According to DFT-HSE06, BaPt2Zn4 (P42/mnm) (remark: doubtful: it includes the strain energy of another functional's geometry) has an energy of formation of -0.6 eV/atom.
At the DFT-HSE06 level, a neutral Ti monovacancy (site 2 of 5) in Mo3Ti5N4 (Pmm2) (24-atom simulation cell, with respect to the elemental phases) (remark: doubtful: it includes the strain energy of another functional's geometry) shows a defect formation energy of 3.6 eV.
According to r²SCAN+SOC, the (001) surface of V3Ru (Cmcm) (8.4 Å film) has a theoretical band gap of 0.0 eV.
At the HSE06+D3 level, RhTeBr (C2/m) shows a theoretical smallest direct gap of 1.561 eV.
According to DFT-r2SCAN, the tetragonal CsO2(001) surface (I4/mmm) (d_slab = 10.7 Å) has a mean distance to the nearest neighbour of 1.877 Å, a distance between the film's outermost nuclei of 8.537 Å and a shortest distance between two atoms of 1.344 Å.
According to DFT-HSE06, the CuY2O4(110) surface (Cmce) (d_slab = 9.8 Å) has an ionization energy of 5.3 eV.
According to DFT-HSE06, Bi2Ti (Fddd) (remark: doubtful: it includes the strain energy of another functional's geometry) has an energy of formation of -0.2 eV/atom.
According to HISS, the (100) surface of MgLaRhSi2 (I-4m2) (8.2 Å film) has a work function of 3.5 eV.
According to BEEF-vdW, Ni3Pt (R-3m) has a density of states within about 0.2 eV of the Fermi level of 1.524 states/eV per atom, a mean Fermi velocity of 2.727 10⁵ m/s, a spin polarisation near the Fermi level of -77.24 % and a largest spin moment on one atom of 0.711 μB.
At the vdW-DF3-opt1 level, PtAu (Cmmm) shows a theoretical band gap of 0.0 eV. When Au0.5Pt0.5 (alloy) is measured, the band gap is 0 eV (metallic, no gap).
At the DFT-PBEsol level, the Al4AgLaGe2(10-10) surface (R-3m) (d_slab = 4.9 Å) shows a surface energy of 1.2 J/m2.
At the vdW-DF2 level, a neutral P monovacancy (next to 1 B) in Al2Ga3B3P8 (P222) (32-atom simulation cell, with respect to the elemental phases) (remark: doubtful: it includes the strain energy of another functional's geometry) shows a defect formation energy of 2.1 eV.
According to HISS, Al2Fe (Fddd) has a theoretical gap between filled and empty levels of 0.781 eV.
According to DFT-PBEsol, the InAgIrMg(110) surface (F-43m) (d_slab = 9.1 Å) has a theoretical band gap of 0.0 eV.
According to MVS, the Al3InN4(11-20) surface (R3m) (d_slab = 4.8 Å) has an electron affinity of 3.6 eV.
According to DFT-HSE06, Nb replacing Cr in CrCoMgS4 (Imma) (1 in every 4 substituted) (remark: doubtful: it includes the strain energy of another functional's geometry) has a substitution energy of 0.8 eV.
At the DFT-r2SCAN level, Cr substituting for Mn in RaMn2O3 (C2/m) (1 in 12) shows a net spin moment of the cell of 1 μB and a largest spin moment on one atom of 4.141 μB.
According to DFT-PBEsol, a neutral Te vacancy in LiLuTe2 (P-3m1) (36-atom cell) (remark: doubtful: the moment doesn't fit the electron count, so bands are partly filled on this k-mesh) has a net spin moment of the cell of 0.911 μB and a largest spin moment on one atom of 0.064 μB.
At the DFT (LDA) level, a neutral In-on-Ag antisite defect in In3AgZr5 (P6_3/mcm) (36-atom simulation cell, with respect to the elemental phases) (remark: doubtful: it includes the strain energy of another functional's geometry) shows a defect formation energy of -0.9 eV.
According to PET-OMAD-S (machine-learned potential), Sn6Te4S5 (P1) (remark: doubtful: it includes the strain energy of another functional's geometry) has an energy of formation of -0.3 eV/atom.
At the DFT-r2SCAN level, Cd5MgS2Se4 (R3) shows a lattice constant a of 7.375 Å and a lattice constant c of 20.79 Å.
At the DFT-r2SCAN level, the SnVS4(110) surface (Imma) (d_slab = 7.4 Å) shows a mean distance to the nearest neighbour of 2.340 Å, a distance between the film's outermost nuclei of 5.463 Å and a shortest distance between two atoms of 2.211 Å.
At the DFT-r2SCAN level, the OsCrKO6(11-20) surface (P312) (d_slab = 7.6 Å) (remark: not the ground state) shows an ionization energy of 5.9 eV.
At the SG4 level, the HfNbCSn(11-20) surface (P-3m1) (d_slab = 4.9 Å) shows a theoretical band gap of 0.0 eV.
At the DFT-r2SCAN level, the HfY4N5(110) surface (I4/m) (d_slab = 21.3 Å) shows a mean distance to the nearest neighbour of 2.301 Å, a distance between the film's outermost nuclei of 20.20 Å and a shortest distance between two atoms of 2.104 Å.
At the HISS+SOC level, GaAl4As2Sb3 (Cm) shows a theoretical smallest direct gap of 1.552 eV.
At the DFT-PBEsol level, Ni replacing Co (site 2 of 3) in Al4Co5Nb (P4/mmm) (1 in every 20 substituted) shows a density of states within about 0.4 eV of the Fermi level of 0.493 states/eV per atom.
According to BEEF-vdW, Ag4Lu (I4/m) (remark: doubtful: it includes the strain energy of another functional's geometry) has an energy of formation of -0.2 eV/atom.
At the vdW-DF-cx level, Sb replacing Mo in MoTiS2Te2 (P-6m2) (1 in every 4 substituted) (remark: doubtful: it includes the strain energy of another functional's geometry) shows a substitution energy of 3.2 eV.
According to DFT-r2SCAN, Ca6IrAg5 (Cmmm) has a lattice constant a of 5.103 Å, a lattice constant b of 15.31 Å, a lattice constant c of 7.343 Å, a density of 5.628 g/cm³, a mean distance to the nearest neighbour of 3.064 Å and a shortest distance between two atoms of 2.991 Å.
At the DFT-HSE06 level, Zn substituting for Ag in PtPd9Ag2 (P4/mmm) (1 in 4) shows a density of states within about 0.4 eV of the Fermi level of 0.891 states/eV per atom.
At the PET-OMat-S (machine-learned potential) level, LuSF (R-3m) shows a volume of 18 Å³/atom. In the lab, it shows a volume of 18.72 Å³/atom (diffraction).